Calculated properties

[r2SCAN+rVV10] layered perovskite Sr2RuO4 (I4/mmm): E_f = -2.4 eV per atom
[PBEsol with its own U and V] monoclinic manganese thiophosphate (No. 12), on the r2SCAN+rVV10 structure: theoretical VBM–CBM gap = 2.4 eV [measured: band gap 2.94 eV (layered MPS3 structure, 5 K, optical)]